When hexagonal NdPO4 is calculated with r2SCAN meta-GGA (remark: 4f levels left out), the calculated least direct gap is 5.97 eV.

When the ZrVP(111) surface (Pnma) is calculated with r2SCAN meta-GGA, the work function is 3.31 eV.

When hBN with C on B(-1,0) B(-1,1) B(0,0) B(0,1) N(-1,-1) N(-1,0) N(0,-1) N(0,0) at (+2, +2)% strain is calculated with ΔSCF with r²SCAN, the triplet above the ground state is 1.42 eV.

When Mg2PtTe (R-3m) is calculated with r²SCAN+rVV10, the volume is 22.0 Å³ per atom.

When the Y2Ru2Al(013) surface (Immm) is calculated with r2SCAN meta-GGA, the work function is 3.62 eV.

We ran crystal optics for second-harmonic generation (r²SCAN's bands, shifted to HSE06's gap) on YAgTe2 (P3m1) (wavelength: 10600) and found that its walk-off of the best phase-matched direction at 10600 nm is 1.4 degrees, its birefringence at 10600 nm is 0.062 and its shortest phase-matched harmonic is 1067 nm.

When TbBS3 (Pna2_1) is calculated with r2SCAN meta-GGA, the density is 4.58 g/cm³ and the energy above competing phases is 11 meV/atom.

When the CsPdSb(001) surface (P4/nmm) is calculated with r²SCAN+rVV10, the work function is 1.60 eV.

We ran G0W0@r²SCAN (with r²SCAN's spin-orbit coupling added) on Tl3NbS4 (I-43m) and found that its calculated least direct gap by G0W0 with spin-orbit coupling is 3.20 eV and its calculated excess of the least direct gap over the band gap by G0W0 with spin-orbit coupling is 0.26 eV.

When C15 LaRu2 (Fd-3m) is calculated with DFT-LDA, the net magnetic moment is 0.00 μB per atom.

When MoC on 2.2 nm HfO2 and 1 nm SiO2, cap plane with 2 Y, contact plane with 4 Ta is calculated with VASP (PBE), the threshold voltage is 0.258 V, the log10 of the gate leakage is -7.31 A/cm² and the effective work function is 4.49 eV.

When H|Ge1Si1|CN at −0.5% strain with 6×10¹² holes per cm² is calculated with our DFT code (LDA, rigid bands), the Stark shift of the gap is 3 meV.

When elpasolite Cs2NaScCl6 is calculated with r²SCAN+rVV10, the calculated band gap is 4.40 eV.

We ran r²SCAN+rVV10 on HfSnO4 (Cmmm) and found that its mean electron effective mass is 0.37 electron masses.

When RbYTe2 (P6_3/mmc) is calculated with HSE06 hybrid DFT, the calculated least direct gap is 2.91 eV.

We ran r²SCAN, against HSE06's band edges on the point defect P_{S} in PdSO4 (C2/c) and found that its defect's donor level, below the conduction-band bottom is 3.15 eV, its dopant's acceptor level above the valence-band top is 1.46 eV and its defect's deepest level, from the nearer band edge is 1.46 eV.

When InAlO3 (P6_3/mmc) is calculated with r2SCAN meta-GGA, the net magnetic moment is 0.00 μB per atom.

We ran r²SCAN+rVV10 on LaThRu2 (Pm-3m) and found that its net magnetic moment is 0.00 μB per atom.

When Cs3KH4 (I-43m) is calculated with HSE06 hybrid DFT, the calculated band gap is 3.34 eV.

When TlBi2Cl7 (P-1) is calculated with r²SCAN+rVV10, the net magnetic moment is 0.00 μB per atom.

We ran VASP (PBEsol) on CoGa (B2) at Ga richness 1 and found that its share of {100} facets is 34.6 %, its share of the leading facets is 45.4 %, its spread of the work function is 515 meV and its mean surface stress is 2.57 N/m.

We ran r²SCAN+rVV10 on TlSbTe2 (R-3m) and found that its density is 7.25 g/cm³, its energy above competing phases is -24 meV/atom and its cohesive energy is 2.78 eV/atom. As measured, it has a density of 7.26 g/cm³.

We ran r2SCAN meta-GGA on AcGaGe (I4_1md) and found that its formation energy is -0.79 eV per atom.

When interstitial H in Zn4SiTe6 (P21) is calculated with the study of a defect (r²SCAN+rVV10, against HSE06's band edges), the defect's formation energy in mid-gap, under the growth that favours it is 1.38 eV and the formation energy of interstitial H⁺ at the valence-band top is 0.93 eV.

When Li3YI6 (C2/m) is calculated with r²SCAN+rVV10, the net magnetic moment is 0.00 μB per atom.

We ran our DFT code (LDA) on H in vacancy-containing Pd (c_vac = 1000 ppm, T = 25 °C) and found that its migration barrier is 0.323 eV, its trap's binding energy is 0.201 eV, its log10 of the apparent Sieverts' constant in mol/(m³ Pa^½) is 8.34 and its log10 of the permeability in mol/(m s Pa^½) is -4.899.

When Li2BaCaH6 (P4/mmm) is calculated with HSE06 hybrid DFT, the calculated band gap is 2.67 eV.

When SnSe2 (P-3c1) is calculated with optB86b-vdW, the volume is 27.8 Å³ per atom. When SnSe2 (P-3m1) is measured, the volume is 25.74 Å³/atom (diffraction).

When the NC-functionalized silicon face of −3%-strained 3C-SiC(111) is calculated with our DFT code (LDA), the grafting energy is -0.324 eV per site, the ionisation potential is 10.2 eV and the electron affinity is 9.10 eV.

We ran r2SCAN meta-GGA on Li2MgGeO4 (Pmn2_1) and found that its volume is 10.7 Å³ per atom.

We ran HSE06 hybrid DFT on LiGaGeO4 (P4_122) and found that its calculated least direct gap is 4.84 eV.

We ran r2SCAN meta-GGA on CaRu3C (Pm-3m) and found that its volume is 14.1 Å³ per atom.